At the GGA-PBEsol level, NaLiGeTeO<sub>6</sub> [R3] shows an elastic stiffness coefficient c<sub>44</sub> of 16.19 GPa, a highest Γ-point phonon frequency of the simulation cell of 693.3 cm⁻¹, a mixing enthalpy with respect to R3 Na<sub>2</sub>GeTeO<sub>6</sub> and R3 Li<sub>2</sub>GeTeO<sub>6</sub> of 10.37 meV per atom, a Poisson's ratio (Voigt–Reuss–Hill average) of 0.227, a longitudinal sound speed in the polycrystalline material of 4.608 km s⁻¹ and a polycrystalline transverse sound velocity of 2.738 km s⁻¹. According to SevenNet-0 (machine-learned potential), MoW<sub>5</sub>C<sub>3</sub>Si<sub>3</sub> [P31m] has an incompressibility of 264 GPa. At the GGA-PBEsol level, a nanosheet of ordered GaTe<sub>0.75</sub>Se<sub>0.25</sub> (remark: doubtful) shows an E<sub>vac</sub> − E<sub>VBM</sub> of 5.44 eV. At the RPBE level, a nanosheet of ordered MoSe<sub>0.5</sub>S<sub>1.5</sub> shows an E<sub>vac</sub> − E<sub>VBM</sub> of 5.62 eV. At the GFN1-xTB (tight binding) level, Ge<sub>3</sub>C [P3m1] shows a volume of 18.4 Å^3/atom. According to GGA-PBE, the Na<sub>2</sub>Bi<sub>2</sub>S<sub>3</sub>Te(0 1 0) surface [Cm] (film thickness 8.3 Å) has an average nearest-neighbour interatomic distance of 2.674 Å, a film thickness measured between the outermost atomic centers of 7.406 Å and a shortest interatomic distance d<sub>min</sub> of 2.558 Å. According to r2SCAN meta-GGA, the (111) surface of fluorite-type CoSi2 [Fm-3m] (18.4 Å film) has an average nearest-neighbour interatomic distance of 2.291 Å, a film thickness measured between the outermost atomic centers of 16.65 Å and a shortest interatomic distance d<sub>min</sub> of 2.266 Å. According to PET-OMat-S (machine-learned potential), the ordered Hf<sub>0.5</sub>Zr<sub>0.5</sub>C(0 1 0) surface [Pmmn] (film thickness 9.3 Å) has a specific surface energy of 1.66 J/m2. At the PET-OMat-S (machine-learned potential) level, LaMn<sub>2</sub>Si<sub>2</sub> [I4/mmm] shows a volume of 17.1 Å^3/atom. Experiment gives it a volume of 18.03 Å³/atom (diffraction). At the PET-OMAD-S (machine-learned potential) level, the (010) surface of CaMgC2N4 [C2/m] (6.9 Å film) shows a specific surface energy of 0.61 J/m2. At the GGA-PBE level, Sn3Ge4Si3 [Cm] shows an average distance from Si to its 4 nearest neighbors of 2.552 Å. According to GGA-PBE, a slab model of the (10-10) surface of cadmium telluride (approximately 12 Å thick, with Se on the outermost Te sites) has an average nearest-neighbour interatomic distance of 2.738 Å, a distance between the outermost atomic planes of 9.303 Å and a minimum distance d<sub>min</sub> from a substitution site to any atom in the rest of the slab of 2.574 Å. According to SevenNet-0 (machine-learned potential), Na<sub>2</sub>TaSbO<sub>6</sub> [R-3] has a volume of 12.0 Å^3/atom. According to PBE+D3(BJ), a sheet of TiVTe4 [P2/m] (2 layers) has a magnetic moment per atom of 0.20 Bohr magnetons per atom. According to MACE-MPA-0+D3(BJ) (machine-learned potential), a neutral O vacancy (site 3 of 3) in Li3AsO4 [Pmn21] (32-atom cell, from the pure elements) has a ΔE<sub>f</sub> of 3.58 eV. At the GGA-PBE level, the YNi<sub>2</sub>Si<sub>2</sub>(1 0 0) surface [I4/mmm] (film thickness 5.9 Å) shows an E<sub>vac</sub> − E<sub>F</sub> of 4.20 eV.